Calculated properties

| Formula | Space group | System | Theory | Remark | Result | experiment |
|---|---|---|---|---|---|---|
| cubic TiLi₃ | #221 | - | PBE | - | volume 18.0 Å³/atom | - |
| tetragonal AlBN₂ | #115 | -1.2% biaxial strain in the (001) plane | r²SCAN | - | mean electron mass 0.40 m_e | - |
| Mo3ReS8 | Pmm2 | -3% biaxial strain in the (010) plane, other dimensions held | r²SCAN+D3(BJ) | - | mean distance to the nearest neighbour 2.377 Å; shortest distance from Mo to its first shell of neighbours 2.379 Å; longest distance from Mo to its first shell of neighbours 2.419 Å | - |
| Y4AgHg2In | R-3m | - | r²SCAN | - | density of states within about 0.2 eV of the Fermi level 0.747 states/eV per atom | - |
| monoclinic ordered Ge₀.₇₅Sn₀.₂₅ | #11 | -0.8% biaxial strain in the (001) plane | r²SCAN | - | volume 25.5 Å³/atom | - |
| orthorhombic W₂AlN₃ | #71 | - | PBEsol | - | longest distance from W to its first shell of neighbours 2.266 Å | - |
| tetragonal Sr₂ZrTiO₆ | #123 | - | PBEsol | - | energy of formation -3.31 eV/atom | - |
| cubic boron nitride | - | - | PET-OMAD-S (machine-learned potential) | doubtful: it includes the strain energy of another functional's geometry | energy relative to the P63/mmc structure -37.72 meV/atom | - |
| monoclinic ZrSn₂S₆ | #12 | -1.5% biaxial strain in the (001) plane | rev-vdW-DF2 | - | volume 22.6 Å³/atom | - |
| cubic SnPb₃Se₄ | #221 | - | GFN1-xTB (tight binding) | - | lowest optical phonon at the zone centre (negative if imaginary) 36.65 cm⁻¹ | - |
| monoclinic Cs₄LiAgV₂O₈ | #8 | -1.5% uniaxial strain along [100] | MACE-MPA-0 (machine-learned potential) | - | energy relative to the unstrained cell 0.230 meV/atom; uniaxial stress, positive in tension -0.239 GPa | - |
| half-Heusler NiMnSb | - | - | LDA | without LO-TO splitting | top optical phonon 247 cm-1 | - |
| tetragonal Ta₂Nb₂CuAgAl₁₀ | #139 | +3% biaxial strain in the (001) plane | PBE | - | lattice constant a 5.647 Å; lattice constant c 16.92 Å; density 6.086 g/cm³; mean distance to the nearest neighbour 2.803 Å; shortest distance from Nb to its first shell of neighbours 2.823 Å; longest distance from Nb to its first shell of neighbours 2.977 Å | - |
| zinc-blende aluminum nitride | - | - | PBE | - | density 3.194 g/cm³; mean distance to the nearest neighbour 1.906 Å; lattice constant a 4.401 Å; shortest distance from Al to another atom 1.906 Å | a = 4.38 Å (zincblende); AlN (P63mc): density 3.25 g/cm³ (ceramic) |
| L11 NiCu | #166 | - | r²SCAN | - | mean Fermi velocity 3.711 10⁵ m/s | - |
| rock-salt sodium iodide | - | - | PBEsol | - | mean electron mass 0.26 m_e | - |
| monoclinic Mg₃CdCu₂Te₆ | #6 | - | SevenNet-l3i5 (machine-learned potential) | - | bulk modulus 31 GPa | - |
| hexagonal close-packed nickel | - | at 4.5 GPa | PBEsol | - | density of states within about 0.2 eV of the Fermi level 1.951 states/eV per atom; mean Fermi velocity 2.010 10⁵ m/s; spin polarisation near the Fermi level -82.76 %; largest spin moment on one atom 0.649 μB | Ni (Fm-3m) at ambient pressure: ordered moment 0.62 μB (for Ni, neutron scattering) |
| SnBr₂ (tin(II) bromide) | - | 2D form | HSE06 | - | calculated smallest direct gap 3.472 eV | - |
| monoclinic Mo₄S₃Se₄Te | #8 | - | LDA | - | hole mass (harmonic mean over directions) 0.996 m_e | - |
| orthorhombic Ag₅CuSn₂ | #25 | -1.5% uniaxial strain along [100] | PBE | - | volume 18.6 Å³/atom | - |
| cubic K₂TaNbO₆ | #225 | - | HSE06@PBE | - | calculated band gap 3.61 eV | KTa0.5Nb0.5O3 (alloy): band gap 3.6 eV |
| trigonal ordered SnS₁.₅Se₀.₅ | #156 | -0.5% biaxial strain in the (0001) plane | GW (G0W0 from LDA) | - | calculated smallest direct gap 1.489 eV | - |
| YScGa4N6 | Cm | +0.8% biaxial strain in the (100) plane | LDA | - | hole mass (harmonic mean over directions) 1.378 m_e | - |